We ran PET-MAD-S 1.6 (machine-learned potential) on rhombohedral HfTiSiN in #160 and found that its C44 is 93.94 GPa, its Poisson's ratio νH in the Hill approximation is 0.262, its polycrystalline longitudinal sound velocity is 5.956 km s⁻¹, its aggregate shear-wave velocity VS is 3.381 km s⁻¹ and its Debye characteristic temperature from elastic data is 466.7 K.
When trigonal AlGa2InTe4 in #156 is calculated with PET-OMat-S+D3(BJ) (machine-learned potential), the C44 is 9.02 GPa.
When rhombohedral MoNb2TaC3 in #160 is calculated with MACE-MPA-0 (machine-learned potential), the C44 is 49.88 GPa.
When cubic HgLu in #221 (at the lattice parameters of LuAu) is calculated with PBE, the C44 is 58.65 GPa, the orientationally averaged unscreened plasma frequency is 5.138 eV, the bulk resistivity × MFP, directional mean is 11.69 10⁻¹⁶ Ω m², the Poisson's ratio νH in the Hill approximation is 0.351, the polycrystalline longitudinal sound velocity is 3.368 km s⁻¹ and the aggregate shear-wave velocity VS is 1.616 km s⁻¹.
When trigonal ordered Ga0.5Al0.5Sb in #156 is calculated with PBE, the C44 is 21.12 GPa, the Poisson's ratio νH in the Hill approximation is 0.256, the Vickers hardness HV from an empirical formula is 4.080 GPa, the polycrystalline longitudinal sound velocity is 4.189 km s⁻¹, the aggregate shear-wave velocity VS is 2.401 km s⁻¹ and the Debye characteristic temperature from elastic data is 255.2 K. In the lab, Ga0.5Al0.5Sb (alloy, F-43m) shows a Knoop hardness of 335 kgf/mm² (polycrystal).
When Cs2CuScBr6 in P4/mmm is calculated with PET-OMAD-S (machine-learned potential), the C44 is 10.26 GPa.
When trigonal ordered Sn0.8125Si0.1875 in #156 is calculated with GFN1-xTB (tight binding), the C44 is 16.25 GPa.
When tetragonal NbPbBa2O6 in #123 is calculated with MACE-MPA-0 (machine-learned potential), the C44 is 42.85 GPa, the Poisson's ratio νH in the Hill approximation is 0.298, the polycrystalline longitudinal sound velocity is 5.193 km s⁻¹, the aggregate shear-wave velocity VS is 2.787 km s⁻¹ and the Debye characteristic temperature from elastic data is 365.2 K.
When tetragonal Sc2Pb3O5F2 in #139 is calculated with SevenNet-l3i5 (machine-learned potential), the C44 is 12.92 GPa.
When tetragonal TiVCN in #123 is calculated with GFN1-xTB (tight binding), the C44 is 118.7 GPa, the Poisson's ratio νH in the Hill approximation is 0.292, the polycrystalline longitudinal sound velocity is 8.114 km s⁻¹, the aggregate shear-wave velocity VS is 4.397 km s⁻¹ and the Debye characteristic temperature from elastic data is 707.7 K.
When MgScS2I in I-4m2 is calculated with PET-MAD-S 1.6 (machine-learned potential), the C44 is 17.24 GPa.
When trigonal AlGaIn4N6 in #156 is calculated with PET-OMAD-S (machine-learned potential), the C44 is 50.18 GPa, the Poisson's ratio νH in the Hill approximation is 0.320, the Vickers hardness HV from an empirical formula is 8.963 GPa, the polycrystalline longitudinal sound velocity is 5.941 km s⁻¹, the aggregate shear-wave velocity VS is 3.059 km s⁻¹ and the Debye characteristic temperature from elastic data is 423.5 K.
We ran PET-OMat-S (machine-learned potential) on tetragonal Cr3P in #121 and found that its C44 is 106.5 GPa.
When Pt in Fm-3m is calculated with r2SCAN, the C44 is 54.94 GPa, the Poisson's ratio νH in the Hill approximation is 0.414, the polycrystalline longitudinal sound velocity is 4.001 km s⁻¹, the aggregate shear-wave velocity VS is 1.534 km s⁻¹ and the Debye characteristic temperature from elastic data is 208.8 K. Experimentally, it has a C44 of 76.5 GPa (fcc), a Poisson's ratio of 0.39 (fcc, 293 K), a longitudinal speed of sound of 3.96 km/s (polycrystal, 293 K), a transverse speed of sound of 1730 m/s (293 K) and a Debye temperature of 225 K (average value).
We ran MACE-MPA-0 (machine-learned potential) on rhombohedral ZrTaSi2 in #166 and found that its C44 is 134.9 GPa, its Poisson's ratio νH in the Hill approximation is 0.250, its polycrystalline longitudinal sound velocity is 5.506 km s⁻¹, its aggregate shear-wave velocity VS is 3.181 km s⁻¹ and its Debye characteristic temperature from elastic data is 401.7 K.
We ran rigid-ion Morse (force field) on tetragonal ZrGeO4 in #113 and found that its C44 is 134.3 GPa, its Poisson's ratio νH in the Hill approximation is 0.276, its polycrystalline longitudinal sound velocity is 8.909 km s⁻¹, its aggregate shear-wave velocity VS is 4.958 km s⁻¹ and its Debye characteristic temperature from elastic data is 737.9 K.
When hexagonal VWSb2 in #187 is calculated with MACE-MPA-0 (machine-learned potential) (remark: doubtful: it relaxed to a cell whose proportions differ from the given one's by over 8%), the C44 is 87.85 GPa, the Poisson's ratio νH in the Hill approximation is 0.293, the polycrystalline longitudinal sound velocity is 3.898 km s⁻¹, the aggregate shear-wave velocity VS is 2.109 km s⁻¹ and the Debye characteristic temperature from elastic data is 261.1 K.
When Li5Cl4Br in R-3m is calculated with PET-OMat-S (machine-learned potential), the C44 is 17.21 GPa, the Poisson's ratio νH in the Hill approximation is 0.237, the polycrystalline longitudinal sound velocity is 4.803 km s⁻¹, the aggregate shear-wave velocity VS is 2.820 km s⁻¹ and the Debye characteristic temperature from elastic data is 356.6 K.
We ran r2SCAN on B2 AlRu in #221 and found that its C44 is 136.7 GPa, its Poisson's ratio νH in the Hill approximation is 0.275, its polycrystalline longitudinal sound velocity is 6.903 km s⁻¹, its aggregate shear-wave velocity VS is 3.845 km s⁻¹ and its Debye characteristic temperature from elastic data is 538.6 K. Experiment gives AlRu (Pm-3m) a Poisson's ratio of 0.28 (polycrystal, experimental column of Table 8).
When rhombohedral AlScLa2O6 in #148 is calculated with SevenNet-0 (machine-learned potential), the C44 is 35.75 GPa, the Poisson's ratio νH in the Hill approximation is 0.368, the polycrystalline longitudinal sound velocity is 6.041 km s⁻¹, the aggregate shear-wave velocity VS is 2.762 km s⁻¹ and the Debye characteristic temperature from elastic data is 401.3 K.
When tetragonal ordered GaAs0.5Sb0.5 in #115 (at the lattice parameters of In2AsSb) is calculated with MACE-MPA-0 (machine-learned potential), the C44 is 26.65 GPa, the Poisson's ratio νH in the Hill approximation is 0.065, the polycrystalline longitudinal sound velocity is 3.377 km s⁻¹, the aggregate shear-wave velocity VS is 2.303 km s⁻¹ and the Debye characteristic temperature from elastic data is 233.1 K.
When trigonal W3TiCN3 in #156 is calculated with PET-OMat-S (machine-learned potential), the C44 is 173.3 GPa, the Poisson's ratio νH in the Hill approximation is 0.260, the polycrystalline longitudinal sound velocity is 6.624 km s⁻¹, the aggregate shear-wave velocity VS is 3.775 km s⁻¹ and the Debye characteristic temperature from elastic data is 574.0 K.
We ran MACE-MPA-0+D3(BJ) (machine-learned potential) on trigonal Ga3InTeSe3 in #156 and found that its C44 is 11.41 GPa.
When tetragonal CuSn in #123 is calculated with PBE, the C44 is -1.74 GPa.